PBEsol+DMFT run on MoWTl2O8 (space group Pmmm, orthorhombic) finished: largest persistent d-electron local moment in the paramagnet = 0.403 μB, maximum instantaneous local moment of a d shell = 1.635 μB, quasiparticle mass enhancement = 1.244
DFT (PBEsol) run on wurtzite indium phosphide, biaxially strained by -1.6% in the (10-10) plane finished: energy difference ΔE with respect to the unstrained lattice = 5.162 meV per atom, average in-plane stress (σxx + σyy)/2 (tensile > 0) = -2.046 GPa
MACE-MPA-0 (machine-learned potential) run on Hf2Ta5 (space group I4/mmm) finished: bulk modulus = 150 GPa
hybrid DFT (HSE06) run on In5AlN4P2 (space group P3m1, trigonal) finished: computed electronic band gap = 0.00 eV
TM run on AgGaO2 (space group Pna21), +1% biaxial strain in the (100) plane (remark: doubtful: the gap is so narrow that the bands may be inverted) finished: effective mass of electrons = 0.19 m0
DFT (r2SCAN) run on Ge2Ga2Te5 (space group P-3m1, trigonal), biaxially strained by +1% in the (0001) plane finished: density of states within about 0.2 eV of the Fermi energy = 0.318 states/eV per atom
DFT (r2SCAN) run on CeAuOS (space group Cmme, orthorhombic), +1.8% [010]/[001] shear strain finished: net magnetization = 0.24 Bohr magnetons per atom
MVS run on CuAl2O4 (space group Fd-3m), +1% uniaxial strain along [001] finished: density of states within about 0.4 eV of the Fermi energy = 0.414 states/eV per atom, degree of spin polarisation around EF = -99.49 %, maximum local spin moment = 0.672 μB
DFT (r2SCAN) run on CaMoN2 (space group Pmmn, orthorhombic) finished: V/N = 12.8 Å³/atom
hybrid DFT (HSE06) run on Ti3SiO (space group Pm-3m, cubic) (remark: doubtful: it includes the strain energy of another functional's geometry) finished: E_form = -1.23 eV/atom
DFT (PBEsol) run on Ag2ZnO4 (space group I41/a, tetragonal) finished: computed electronic band gap = 0.85 eV
DFT (r2SCAN) run on KGaGeO4 (space group I-4) finished: E_form = -2.02 eV/atom
RPA@r2SCAN run on CdCu2O3 (space group Cmmm, orthorhombic) finished: E_form = -0.75 eV/atom
PET-OMat-S (machine-learned potential) run on InSbS3Se (space group P1, triclinic) finished: E_form = -0.23 eV/atom
DFT (PBEsol) run on FeB-type manganese monoboride (space group Pnma, orthorhombic) finished: lattice parameter a = 5.360 Å, lattice parameter b = 2.962 Å, length of lattice vector c = 4.069 Å, density = 6.758 g/cm3, average nearest-neighbor distance = 1.969 Å; vs lab value: a = 5.58, b = 2.98, c = 4.15 Å (room-temperature XRD, on the paper's own axes), density = 6.2 g/cm³ (288 K)
hybrid DFT (HSE06) run on Ta6FeP2 (space group P-62m) finished: V/N = 15.5 Å³/atom